Computed values

Q: What does HSE06 give for tetragonal KBa$_4$Sb$_3$O (I4/mcm)?
A: The calculated least direct gap is 1.70 eV.

Task: estimate the HSE06 result for tetragonal Al$_2$GeTe (I$\bar{4}$2d).
Answer: calculated least direct gap 1.61 eV and calculated band gap with spin-orbit coupling 1.45 eV

Experiment gives Bi2Te2Se (R-3m) a band gap of 0.3 eV.
Q: What does HSE06 give for tetradymite-type Bi2Te2Se (R-3m)?
A: The calculated least direct gap is 0.56 eV.

Q: What does HSE06 give for rhombohedral scandium molybdenum oxide (Sc$_6$MoO$_{12}$) (R$\bar{3}$)?
A: The calculated least direct gap is 3.93 eV and the calculated band gap with spin-orbit coupling is 3.79 eV.

Q: What does HSEsol give for tetragonal magnesium cadmium telluride (MgCd$_4$Te$_5$) (I$\bar{4}$m2)?
A: The calculated least direct gap is 1.80 eV, the calculated band gap with spin-orbit coupling is 1.50 eV, the density is 5.46 g/cm³ and the energy above competing phases is 1 meV/atom.

Task: estimate the r2SCANh result for monoclinic indium iridium oxide (InIrO$_4$) (P2$_1$/c).
Answer: calculated least direct gap 1.05 eV, density 8.81 g/cm³ and energy above competing phases 36 meV/atom

Task: estimate the HSE06 result for tetragonal CaHgSi$_2$P$_4$ (I$\bar{4}$).
Answer: calculated least direct gap 1.16 eV and calculated band gap with spin-orbit coupling 1.16 eV

Task: estimate the HSE06 result for trigonal indium tellurate (P321).
Answer: calculated least direct gap 3.17 eV, calculated band gap with spin-orbit coupling 3.17 eV, density 6.79 g/cm³ and energy above competing phases -107 meV/atom

Task: estimate the HSE06 result for orthorhombic lithium vanadium nitride (LiVN$_2$) (Pna2$_1$).
Answer: calculated least direct gap 2.68 eV

Q: What does r2SCANh give for orthorhombic calcium cadmium oxide (Ca$_3$CdO$_4$) (Cmmm)?
A: The calculated least direct gap is 4.41 eV, the density is 4.57 g/cm³ and the energy above competing phases is 1 meV/atom.

Task: estimate the HSE06 result for orthorhombic vanadium molybdenum oxide (V$_2$MoO$_8$) (Cmm2).
Answer: calculated least direct gap 2.61 eV

Task: estimate the r2SCAN+U result for orthorhombic cesium cobalt oxide (Cs$_2$CoO$_3$) (Cmce).
Answer: calculated least direct gap 1.81 eV

Task: estimate the r2SCAN result for orthorhombic Zn$_2$AsN$_3$ (Cmc2$_1$).
Answer: calculated least direct gap 2.11 eV

Measurements on BaZn2As2 (tetragonal ThCr2Si2-type (beta), I4/mmm) find a band gap of 0.23 eV (ceramic, four-probe dc conductivity).
Q: What does HSE06 give for orthorhombic BaZn$_2$As$_2$?
A: The calculated least direct gap is 0.82 eV, the calculated band gap with spin-orbit coupling is 0.75 eV, the density is 5.93 g/cm³ and the energy above competing phases is -106 meV/atom.

Task: estimate the HSE06 result for monoclinic calcium scandium telluride (CaSc$_2$Te$_4$) (C2/m).
Answer: calculated least direct gap 1.52 eV and calculated band gap with spin-orbit coupling 1.05 eV

Q: What does r2SCAN+U give for AgFeV2O7 (P-1)?
A: The calculated least direct gap is 1.69 eV.